Simulation summary

## trigonal MnSn2I6 [#162]
r2SCAN+U+rVV10 results
enthalpy of formation: -0.62 eV atom⁻¹

## hexagonal CsCa(CO3)F [#189]
HSE06 results
calculated Eg (direct): 6.38 eV
calculated band gap including spin-orbit coupling: 6.38 eV

## (1 1 0) orthorhombic HfWRe surface [#74]
r2SCAN results
work function Φ: 4.08 eV

## Mg3Ag4Sn [P4/mmm]
r2SCAN results
net magnetization: 0.00 μB per atom

## Cs4RuO4 [C2/m]
r2SCAN results
calculated band gap: 0.71 eV

## AlTiN2 [R-3m], dilute Ru solute
r2SCAN results
dissolution energy of ruthenium: 1.06 eV
enthalpy of dissolution per Ru atom at saturation: 1.06 eV
volume change per Ru solute atom: 0.0 Å^3

## (3 1 0) cubic Ba surface [#229]
r2SCAN results
work function Φ: 2.28 eV
measured: Ba (bcc (A2), Im-3m): work function 2.56 eV (photoelectric)

## MgBeSe2 [I-42d], neutral Mg vacancy
r2SCAN results
change in net spin moment caused by a single vacancy: 0.00 μ_B

## SrNbO3 [Pnma]
r2SCAN+rVV10 results
enthalpy of formation: -3.16 eV atom⁻¹

## monoclinic CaAl2O4 [#11]
PBE0 results
calculated band gap: 7.66 eV

## brownmillerite Ba2In2O5
r2SCAN+rVV10 results
remark: or more
largest principal effective mass of holes: 50 m_0

## sulvanite Cu3NbTe4 [#215]
HSE06 results
calculated band gap: 1.52 eV

## (1 0 -1) monoclinic Zr6N5 surface [#12]
r2SCAN results
surface energy per unit area: 1.60 J/m2

## triclinic Cu2ZnSnTe3Se [#1]
r2SCAN results
calculated band gap: 0.07 eV

## tetragonal Bi2OS2 [#129]
vdW-DF3-opt2 results
V/N: 21.9 Å³/atom

## trigonal Y3H2 [#164]
r2SCAN+rVV10 results
shear modulus: 32 GPa
elastic modulus (E): 79 GPa

## tetragonal LiCrGeO4 [#95]
r2SCAN+U+rVV10 results
shear modulus: 88 GPa
elastic modulus (E): 221 GPa

## monoclinic Y30Zr6PN35 [#8], non-spin-polarized
r2SCAN results
calculated band gap: 0.00 eV

## hexagonal ScBC [#194]
r2SCAN results
degree of elongation of the equilibrium particle shape: 1.09
Wulff shape flatness: 1
surface energy weighted by Wulff facet area fractions: 2.01 J/m2
formation energy at a particle size of 5 nm: -0.517 eV atom⁻¹
equilibrium morphology sphericity: 0.95

## (10-14) rhombohedral BaAl2Sb2O7 surface [#155]
r2SCAN+rVV10 results
remark: perhaps lowered by a distortion
surface energy per unit area: 1.00 J/m2

## hexagonal Zr2CdN [#194]
r2SCAN, harmonic results
lowest optical phonon frequency ω_opt(Γ) in r2SCAN (< 0 if imaginary): 55 1/cm
highest zone-centre mode frequency from r²SCAN, neglecting LO–TO splitting: 515 1/cm
lowest wavenumber of the cell-doubling phonons calculated with r2SCAN (negative if imaginary): 33 1/cm
max. imag. phonon freq. (r2SCAN, listed as negative, 0 if none): 0 1/cm
ω_max (r2SCAN): 523 1/cm
r²SCAN mean phonon frequency: 233 1/cm

## La2Mo3O12 [C2/c]
HSE06 results
calculated band gap: 5.26 eV
measured: band gap 3.6 eV (crystalline La2Mo3O12 with isolated MoO4 tetrahedra, powder, diffuse reflectance)

## monoclinic PmS2 [#14]
the study of doping limits (r2SCAN, against HSE06's band edges) results
CBM energy minus n-type Fermi-level pinning energy: -0.11 eV
p-type pinning energy relative to the VBM: -0.31 eV

## (1 1 0) half-Heusler ZrCoBi surface, non-spin-polarized
r2SCAN results
ionization potential (IP): 4.06 eV